DFT results

| Crystal | Space group | Case | Theory | Cell volume per atom [Å^3/atom] | measured |
|---|---|---|---|---|---|
| tetragonal CuCoP (copper cobalt phosphide) | P4/nmm, #129 | - | LDA | 11 | - |
| orthorhombic intermetallic V₈NiPd | Cmmm, #65 | - | HSE | 13 | - |
| tetragonal ordered MgS₀.₈Te₀.₂ | I4̄m2, #119 | (001) in-plane biaxial strain of -1% | r2SCAN+D3(BJ)-ATM | 24 | - |
| tetragonal Na₂CuAsTe₄ | I4̄2m, #121 | - | HISS | 34 | - |
| monoclinic Mg₂Hg₄Se₅S | Cm, #8 | (100) in-plane biaxial strain of +1.5% | HSE | 28 | - |
| Sn6SiO8 | F-43m | - | MACE-MPA-0 (machine-learned potential) | 19 | Sn6SiO8 (P63mc): volume 18.77 Å³/atom (diffraction) |
| Rb2Mg3SiAs4 | C222 | - | PET-OMat-S (machine-learned potential) | 28 | - |
| monoclinic intermetallic Mg₂Pd₃Sn | C2/m, #12 | - | GGA-PBEsol | 16 | - |
| monoclinic Li₂PbI₄ (lithium lead iodide) | C2/m, #12 | - | r²SCAN | 38 | - |
| BaSrCaWO6 | Cm | - | r²SCAN | 14 | - |
| stannite Cu₂ZnSiTe₄ | - | pressurized to 6 GPa | optB88-vdW | 25 | - |
| monoclinic KI₂ (potassium iodide) | C2/m, #12 | - | PET-OMAD-S (machine-learned potential) | 51 | - |
| orthorhombic WSi₅C₆ | C222, #21 | - | HSE | 11 | - |
| trigonal MgYAlSi₂ (magnesium yttrium aluminum silicide) | P3m1, #156 | - | HSE | 21 | - |
| orthorhombic InGa₂AlAs₄ (indium gallium aluminum arsenide) | Amm2, #38 | - | r2SCAN-L | 24 | - |
| tetragonal ordered Ga₀.₂Al₀.₈P | I4̄, #82 | (001) in-plane biaxial strain of -0.8% | GFN1-xTB (tight binding) | 21 | - |
| tetragonal TiNbMoGe (titanium niobium molybdenum germanide) | P4mm, #99 | - | HSE | 16 | - |
| cubic W₇Ge (tungsten germanide) | Pm3̄, #200 | - | rVV10 | 16 | - |
| W2Ti2CuAl3 | P4mm | - | LAK | 16 | - |
| TiSnS3Se | Cm | - | rVV10 | 23 | - |
| orthorhombic Au₂Si (gold silicide) | Cmc2₁, #36 | - | TM | 18 | - |
| tetragonal intermetallic AuCu₃ | I4/mmm, #139 | - | BEEF-vdW | 14 | AuCu3 (Pm-3m): volume 13.08 Å³/atom (diffraction) |
| cubic PbTaO₃ (lead tantalum oxide) | Pm3̄m, #221 | - | TPSS | 13 | - |
| MgZrSb | P4/nmm | - | rSCAN | 23 | - |
| orthorhombic intermetallic Ti₃NbNi₂ | Fmm2, #42 | - | r2SCAN+rVV10 | 15 | - |
| A15 Mo₃Pt | - | - | r2SCAN-L | 16 | volume 15.50 Å³/atom (diffraction) |
| rhombohedral AgInTe₂ (silver indium telluride) | R3m, #160 | - | HSE03 | 35 | AgInTe2 (I-42d): volume 33.02 Å³/atom (diffraction) |
| orthorhombic La₂Fe₃MoC₄ (lanthanum iron molybdenum carbide) | C222, #21 | - | MACE-MPA-0 (machine-learned potential) | 13 | - |
| tetragonal intermetallic TaRhIr₂ | P4/mmm, #123 | - | GGA-PBEsol | 14 | - |
| trigonal HgSiPH | P3m1, #156 | - | r2SCAN+rVV10 | 21 | - |
| monoclinic SrHfV₂O₈ (strontium hafnium vanadium oxide) | C2/m, #12 | - | GGA-PBEsol | 15 | - |
| cubic intermetallic NiCuZnAl | F4̄3m, #216 | - | r2SCAN+rVV10 | 12 | - |